HSE06 gives YGaN2 (P-3m1) a computed energy band gap of 1.32 eV.

r²SCAN+D3(BJ) predicts that GaSb3S3Te3 (Pm) (-1% uniaxial strain along [010]) has a spectral reflectance at 589 nm of 53.78 %, an index of refraction at 589 nm of 4.628, a k (589 nm) of 2.894, an index of refraction at 193 nm of 1.195 and a k (193 nm) of 1.710.

r²SCAN predicts that Ni2AuSn4 (R-3m) has a unit-cell parameter a of 4.241 angstrom, a lattice parameter c of 26.62 angstrom, a D_calc of 9.485 g/cm^3, a mean nearest-neighbour distance of 2.640 angstrom, a shortest Au–X distance (X in the first shell) of 2.649 angstrom and a d_max from Au to its first coordination shell of 2.868 angstrom. In the lab, it shows a = 4.226 Å (diffraction).

PET-OMAD-S (machine-learned potential) gives Al₄NP₂As (Pm, No. 6) a cell volume per atom of 17.9 Å³ per atom.

PET-OMat-S (machine-learned potential) predicts that CoPt₂Ni₅ (I4/mmm, No. 139) (uniaxial strain ε = +0.75% along [001]) has a cell volume per atom of 12.2 Å³ per atom.

r²SCAN predicts that Ag₃AsSe₃ (R3c, No. 161) (+1.5% equibiaxial strain in (0001)) (remark: doubtful) has a m_e* of 0.41 m_0.

r²SCAN-L gives CuO (P4₂/mmc, No. 131) (+0.75% equibiaxial strain in (110)) an electronic density of states near the Fermi level (within about 0.2 eV) of 0.561 states/eV per atom, a mean carrier speed at the Fermi energy of 2.932 10⁵ m/s, an E_strain of 0.379 meV/atom and an average in-plane stress (tensile positive) of 1.088 GPa.

SevenNet-0 (machine-learned potential) predicts that CrAl2S4 (P-1) (remark: doubtful) has a cell volume per atom of 17.2 Å³ per atom.

GGA-PBEsol gives In3BAs2Sb2 (Pmm2) (remark: without LO-TO splitting) a highest phonon wavenumber at q = 0 (without LO–TO splitting) of 458 cm⁻¹.

PBEsol+SOC predicts that CrRh₂Pb (I4/mmm, No. 139) (+1% equibiaxial strain in (001)) has a net magnetization of 0.00 Bohr magnetons per atom.

GGA-PBEsol predicts that MoP (P6₃/mmc, No. 194) (+2% equibiaxial strain in (0001)) has a lowest zone-center optical phonon frequency (negative if imaginary) of 174.7 cm⁻¹.

HSE06 predicts that AgGaSe₂O₈ (C2/m, No. 12) (uniaxial strain ε = +3.6% along [001]) has a computed energy band gap of 3.38 eV.

r²SCAN gives Nb₃Mo₂Ru (Cmmm, No. 65) (+0.75% equibiaxial strain in (001)) a cell volume per atom of 16.5 Å³ per atom.

r²SCAN+D3(BJ) gives Mo₂ZrVSe₈ (Pmm2, No. 25) a formation energy of -0.84 eV atom⁻¹.

MACE-MPA-0 (machine-learned potential) predicts that K7AgO4 (Imm2) has a formation energy of -0.98 eV atom⁻¹.

GGA-PBEsol predicts that IrPd (I4₁/amd, No. 141) (fixed IrNi cell) has a bulk elastic modulus of 595 GPa.

GGA-PBEsol predicts that Lu2InSi2 (Immm) has an electronic density of states near the Fermi level (within about 0.2 eV) of 0.429 states/eV per atom.

EAM (force field) predicts that TaCu2Al5 (I4/mmm) (at 6 GPa) has a bulk elastic modulus of 125 GPa.

r²SCAN predicts that ScTiHf₂Pd₁₂ (I4/mmm, No. 139) (uniaxially strained by -1.5% along [100], zero transverse strain) has a mean nearest-neighbour distance of 2.745 angstrom, a shortest Hf–X distance (X in the first shell) of 2.757 angstrom and a d_max from Hf to its first coordination shell of 2.806 angstrom.

PET-OMat-S (machine-learned potential) gives ordered Sn₀.₃Ge₀.₇ (I4̄m2, No. 119) a cell volume per atom of 27.6 Å³ per atom.

HSE06 predicts that BaCoRh₄P₂ (Immm, No. 71) (remark: doubtful: it includes the strain energy of another functional's geometry) has a formation energy of -0.67 eV atom⁻¹.

HSE06 predicts that Ag₃In₅ (Pmmm, No. 47) (remark: doubtful: it includes the strain energy of another functional's geometry) has a formation energy of 0.02 eV atom⁻¹.

GGA-PBEsol predicts that K₂Fe₂AlGaH₁₂ (C2, No. 5) (ε_biax = +3% in the (001) plane, all other strains zero) has an E_strain of 5.052 meV/atom and an average in-plane stress (tensile positive) of 2.921 GPa.

GW (G₀W₀@r²SCAN) predicts that GeSi₅ (Fmm2, No. 42) has a computed direct band gap of 0.812 eV.

PET-MAD-S 1.6 (machine-learned potential) gives MgIrLi₂ (F4̄3m, No. 216) a lowest zone-center optical phonon frequency (negative if imaginary) of 199.5 cm⁻¹.

GGA-PBEsol gives Mn₃Co₂PtNi₂ (Fmm2, No. 42) (remark: doubtful) a bulk elastic modulus of 197 GPa.

rev-vdW-DF2 predicts that HfBr₂I₂ (Cmmm, No. 65) has a formation energy of -1.42 eV atom⁻¹.

GGA-PBEsol predicts that Fr₂PdF₅ (P4/mmm, No. 123) (ε_biax = +1% in the (001) plane, all other strains zero) has an electronic density of states near the Fermi level (within about 0.2 eV) of 0.070 states/eV per atom, an E_strain of -0.013 meV/atom and an average in-plane stress (tensile positive) of 0.408 GPa.

r²SCAN predicts that Ba4Ta2O9 (P63/m) (+2.4% uniaxial strain along [1-100]) has a computed energy band gap of 4.51 eV.

GGA-PBEsol gives NbV₅ (P3̄m1, No. 164) (remark: without LO-TO splitting) a highest phonon wavenumber at q = 0 (without LO–TO splitting) of 273 cm⁻¹.

r²SCAN gives MgPdAu₆ (I4/mmm, No. 139) (-0.8% equibiaxial strain in (001)) an out-of-plane strain normal to (001) of 1.289 %.

r²SCAN gives MgZrPdAg (F-43m) a formation energy of -0.41 eV atom⁻¹.